{"compound": "SrCaNb2O6", "space_group": "P4/mmm", "system": "1 + 1 superlattice", "method": "r²SCAN", "enthalpy of formation [eV atom⁻¹]": -3.03}
{"compound": "TaAlSi", "space_group": "P21/m", "system": "superlattice with 4/4 periodicity", "method": "TM", "remark": "doubtful: it includes the strain energy of another functional's geometry", "enthalpy of formation [eV atom⁻¹]": -0.34}
{"compound": "Zr3CuAuIn", "space_group": "Pmma", "system": "superlattice with 2/2 periodicity", "method": "BEEF-vdW", "enthalpy of formation [eV atom⁻¹]": -0.27}
{"compound": "Hf2AuAl", "space_group": "I4/mmm", "method": "RPA@r2SCAN", "enthalpy of formation [eV atom⁻¹]": -0.37}
{"compound": "L12 PtCu3", "observed": "formation enthalpy = -43.2 kJ/mol", "method": "vdW-DF2", "remark": "doubtful: it includes the strain energy of another functional's geometry", "enthalpy of formation [eV atom⁻¹]": -0.03}
{"compound": "SnZnTe2", "space_group": "P63mc", "method": "r2SCAN+rVV10", "enthalpy of formation [eV atom⁻¹]": -0.28}
{"compound": "CsSrSb", "space_group": "P4/nmm", "method": "DFT-LDA", "remark": "doubtful: it includes the strain energy of another functional's geometry", "enthalpy of formation [eV atom⁻¹]": -0.94}
{"compound": "CsKCAs2", "space_group": "C2/m", "system": "superlattice with 2/2 periodicity", "method": "AM05", "remark": "doubtful: it includes the strain energy of another functional's geometry", "enthalpy of formation [eV atom⁻¹]": 0.07}